Simulation summary

Task: estimate the HSE06 result for Si substituting for In (site 2 of 2) in In3Al2As5 [I-4m2] (1 in 9).
Answer: calculated largest gap near E<sub>F</sub> 1.076 eV and calculated HOMO-LUMO energy gap ΔE<sub>HL</sub> 0.000 eV

Task: estimate the HSE06+D3(BJ) result for GeS<sub>2</sub> [P4<sub>2</sub>/nmc].
Answer: calculated largest gap near E<sub>F</sub> 2.390 eV and calculated HOMO-LUMO energy gap ΔE<sub>HL</sub> 2.390 eV
Measurements on GeS2 (amorphous, glass) find an optical gap of 3.2 eV (approximate).

Q: What does r2SCAN+D3(BJ) give for Zr substituting for Ba in Ba2BiTaO6 [R-3] (1 in 6)?
A: The calculated largest gap near E<sub>F</sub> is 1.959 eV and the calculated HOMO-LUMO energy gap ΔE<sub>HL</sub> is 0.945 eV.
As measured, Ba2BiTaO6 (R-3) has a band gap of 3.2 eV (film, 40 nm, optical absorption).

Task: estimate the HSE06 result for the Ca<sub>Co</sub><sup>0</sup> defect in CaCoAsO<sub>4</sub>F [C2/c] (32-atom host supercell).
Answer: calculated largest gap near E<sub>F</sub> 4.357 eV, calculated HOMO-LUMO energy gap ΔE<sub>HL</sub> 4.357 eV, total spin magnetic moment of the cell 9 Bohr magnetons and maximum spin magnetic moment on a single atom 2.683 Bohr magnetons

Task: estimate the HISS result for KPO<sub>2</sub>H<sub>2</sub> [C2/c].
Answer: calculated largest gap near E<sub>F</sub> 7.491 eV and calculated HOMO-LUMO energy gap ΔE<sub>HL</sub> 7.491 eV

Q: What does HSE06 give for Na<sub>2</sub>CdSnO<sub>4</sub> [P2/m]?
A: The calculated largest gap near E<sub>F</sub> is 2.807 eV and the calculated HOMO-LUMO energy gap ΔE<sub>HL</sub> is 2.807 eV.

Q: What does PBEsol give for GaAl<sub>4</sub>P<sub>2</sub>Sb<sub>3</sub> [Cm]?
A: The calculated largest gap near E<sub>F</sub> is 0.706 eV and the calculated HOMO-LUMO energy gap ΔE<sub>HL</sub> is 0.706 eV.

Task: estimate the r2SCANh result for the Ta<sub>Th</sub> defect in ThPbI<sub>5</sub>Br [Cc] (1 in every 4 substituted).
Answer: calculated largest gap near E<sub>F</sub> 1.271 eV, calculated HOMO-LUMO energy gap ΔE<sub>HL</sub> 1.271 eV, total spin magnetic moment of the cell 1 Bohr magnetons and maximum spin magnetic moment on a single atom 0.723 Bohr magnetons

Task: estimate the PBEsol result for the Sc<sub>Ti</sub> defect in K<sub>2</sub>TiAs<sub>2</sub> [Ibam] (1 in every 6 substituted).
Answer: calculated largest gap near E<sub>F</sub> 0.378 eV and calculated HOMO-LUMO energy gap ΔE<sub>HL</sub> 0.000 eV

Q: What does Hartree-Fock give for 24R-SiC [R3m]?
A: The calculated largest gap near E<sub>F</sub> is 9.229 eV and the calculated HOMO-LUMO energy gap ΔE<sub>HL</sub> is 9.229 eV.
Experiment gives SiC (R3m) a band gap of 2.73 eV (24-layer polytype, optical).

Q: What does DD-PBE0 give for the Au<sub>Ag</sub> defect in Cs<sub>3</sub>KAg<sub>2</sub>Sb<sub>2</sub> [Pm] (1 in every 8 substituted)?
A: The calculated largest gap near E<sub>F</sub> is 1.857 eV and the calculated HOMO-LUMO energy gap ΔE<sub>HL</sub> is 1.857 eV.

Task: estimate the HSE06 result for the Ca<sub>Y</sub> defect in YVO<sub>4</sub> [Cmcm] (12.5% Ca-doped).
Answer: calculated largest gap near E<sub>F</sub> 4.933 eV and calculated HOMO-LUMO energy gap ΔE<sub>HL</sub> 0.000 eV
When undoped YVO4 (I41/amd) is measured, the band gap is 3.8 eV.